AM05 gives Sn5SiGe6 (#156) (-2% (0001) biaxial strain) a computed band gap of 0.0 eV. evGW0@r2SCAN predicts that Cd6S2SeTe3 (#8) has a computed band gap of 1.3 eV. r2SCAN+D3(BJ) gives MgAuSb (#216) (-2% (001) biaxial strain) a computed band gap of 0.0 eV. DFT-HSE06 predicts that FeGa3 (P42/mnm) (+1.5% uniaxial strain along [100], other dimensions held) has a computed band gap of 1.0 eV. SCAN0 predicts that Cs4K2SbP (P-6m2) (+1% uniaxial strain along [0001]) has a computed band gap of 1.4 eV. HSE06+D3(BJ) predicts that TiZrS2Se2 (C2/m) has a computed band gap of 0.4 eV. TM gives Mg2SnZnO4 (#10) (at a pressure of 4 GPa) a computed band gap of 0.4 eV. PBE0 gives HgZnSSe (#160) (+1.5% (0001) biaxial strain) a computed band gap of 1.5 eV. GAM gives Hg5STe4 (#44) (+3% equibiaxial strain in (010), other strain components zero) a computed band gap of 0.0 eV. DFT-r2SCAN gives Mo2As3 (C2/m) (+0.8% biaxial strain in the (001) plane) a computed band gap of 0.0 eV. DFT-HSE06 gives NbTi2SnS8 (#156) a computed band gap of 0.0 eV. HISS gives C2H6S2 (P212121) a computed band gap of 5.9 eV. DFT-HSE06 gives BaPb3O4 (#190) a computed band gap of 2.9 eV. DFT-HSE06 predicts that MnTe (#119) has a computed band gap of 2.9 eV. Measurements on MnTe (P63/mmc) find a band gap of 1.3 eV (approximate). HSEsol gives MoCo7 (P-6m2) a computed band gap of 0.0 eV. WC predicts that SnHg3Se4 (#121) (uniaxial ε_[100] = +2%, ε_⊥ = 0) (remark: doubtful: the gap is so narrow that the bands may be crossed or inverted) has a computed band gap of 0.1 eV. B3LYP predicts that InScO3 (#160) has a computed band gap of 4.1 eV. AM05 predicts that Co3Ni (#166) (-1.5% (0001) biaxial strain) has a computed band gap of 0.0 eV. vdW-DF2 gives Cd8SeTe7 (#42) a computed band gap of 0.4 eV. DFT-HSE06 predicts that Ga2Al2NP3 (P3m1) has a computed band gap of 0.9 eV. DFT-PBEsol gives an atomically thin sheet of HfZrS2Te2 (uniaxial strain ε_yy = +1%, y in-plane and ⊥ shortest lattice vector) a computed band gap of 0.0 eV. OFR2 predicts that Ge9Sn (#82) (remark: doubtful: the gap is so narrow that the bands may be crossed or inverted) has a computed band gap of 0.1 eV. In the lab, Ge0.9Sn0.1 (alloy, Fd-3m) shows a smallest direct gap of 0.53 eV (film, 59 nm, 82 K, photovoltage spectroscopy). SCAN predicts that Au4B (#166) (-2.4% (0001) biaxial strain) has a computed band gap of 0.0 eV. DFT-HSE06 predicts that BaCu2O2 (#141) has a computed band gap of 2.7 eV. DFT-HSE06 predicts that Ba2SeH2 (#139) (uniaxial [100] strain of +0.8%) has a computed band gap of 3.0 eV. PBE0@PBE gives Li4NCl (#166) (-1.5% (10-10) biaxial strain) a computed band gap of 3.5 eV. DFT-HSE06 gives Mo2TiSe3Te3 (#8) a computed band gap of 0.0 eV. DFT-HSE06 gives chalcopyrite CdGeAs2 a computed band gap of 0.5 eV. In the lab, it shows a band gap of 0.53 eV. DFT-PBEsol gives Nb5Si3 (I4/mcm) (-1.2% biaxial strain in the (110) plane) a computed band gap of 0.0 eV. In experiments on unstrained Nb5Si3 (I4/mcm), the band gap is 0 eV (metallic, no gap). DFT-HSE06 gives SnGeSc4S8 (#160) a computed band gap of 1.6 eV. r2SCAN50 predicts that AgAlS2 (#160) has a computed band gap of 5.3 eV. Measurements on AgAlS2 (I-42d) find a band gap of 3.13 eV (single crystal, room-temperature gap). DFT-HSE06 gives NbMo2Pt2Al6 (#8) a computed band gap of 0.0 eV.